We ran r²SCAN+rVV10 on ReBr3 [R-3m] and found that its shear modulus is 8 GPa and its Young's modulus is 21 GPa.

We ran r2SCAN on Cs2Ba3W3Re2O20 [I41/a] and found that its shear modulus is 15 GPa and its Young's modulus is 41 GPa.

When rhombohedral ScTi2Mo2Tc2 [R-3m] is calculated with r2SCAN, the shear modulus is 75 GPa and the Young's modulus is 196 GPa.

When rhombohedral RbPaAs2 [R-3m] is calculated with r2SCAN, the shear modulus is 24 GPa and the Young's modulus is 60 GPa.

When monoclinic MnIn15Te7Se16Br [Cm] is calculated with r²SCAN+rVV10, the shear modulus is 11 GPa and the Young's modulus is 27 GPa.

When La8PtTa6MoO32 [P1] is calculated with r2SCAN, the shear modulus is 66 GPa and the Young's modulus is 170 GPa.

We ran r2SCAN on hexagonal NaHf2N3 [P63/mmc] and found that its shear modulus is 85 GPa and its Young's modulus is 214 GPa.

When hexagonal Hf7N7Te3 [P-6m2] is calculated with PBEsol, the shear modulus is 74 GPa and the Young's modulus is 191 GPa.

We ran r2SCAN on tetragonal WPd3 [I4/mmm] and found that its shear modulus is 98 GPa and its Young's modulus is 259 GPa.

We ran r2SCAN on tetragonal CaPdF4 [I4/mcm] and found that its shear modulus is 35 GPa and its Young's modulus is 92 GPa.

When tetragonal Sc2HTe [P4/nmm] is calculated with r²SCAN+rVV10, the shear modulus is 36 GPa and the Young's modulus is 91 GPa.

We ran r²SCAN+rVV10 on trigonal NiPt2 [P-3m1] and found that its shear modulus is 98 GPa and its Young's modulus is 259 GPa.

We ran r2SCAN on cubic Laves phase yttrium dialuminide and found that its shear modulus is 68 GPa and its Young's modulus is 162 GPa.

We ran r2SCAN on SrSiN2 [C2/c] and found that its shear modulus is 93 GPa and its Young's modulus is 229 GPa.

We ran PBEsol on KZr3O2N2 [P63mc] and found that its shear modulus is 96 GPa and its Young's modulus is 241 GPa.

When corundum-type titanium sesquioxide [R-3c] is calculated with r2SCAN, the shear modulus is 97 GPa and the Young's modulus is 255 GPa. In experiments on Ti2O3 (R-3c), the shear modulus is 94.5 GPa.

When hexagonal CsCo3O6 [P63/mcm] is calculated with r2SCAN, the shear modulus is 28 GPa and the Young's modulus is 76 GPa.

When monoclinic NaAgAl2(CO3)2(OH)4 [C2/m] is calculated with r²SCAN+rVV10, the shear modulus is 24 GPa and the Young's modulus is 65 GPa.

We ran r2SCAN on Be6PbGe5P12 [P1] and found that its shear modulus is 66 GPa and its Young's modulus is 158 GPa.

We ran r²SCAN+U on cubic zinc orthovanadate [P4332] and found that its shear modulus is 48 GPa and its Young's modulus is 126 GPa.

We ran r²SCAN+rVV10 on tetragonal copper indium diselenide [P4/m] and found that its shear modulus is 9 GPa and its Young's modulus is 24 GPa. As measured, CuInSe2 (I-42d) has a shear modulus of 21.81 GPa (polycrystal, 295 K, from pulse-echo speeds of sound). As measured, CuInSe2 (chalcopyrite, I-42d) has a Young's modulus of 68.8 GPa (ultrasound).

We ran r2SCAN on tetragonal Ge11Si5O32 [P-4] and found that its shear modulus is 23 GPa and its Young's modulus is 54 GPa.

We ran r²SCAN+rVV10 on PbFCl-type neodymium oxychloride and found that its shear modulus is 43 GPa and its Young's modulus is 111 GPa.

When Na3CuGeSi3 [Pmn21] is calculated with r2SCAN, the shear modulus is 20.5 GPa and the Young's modulus is 51.6 GPa.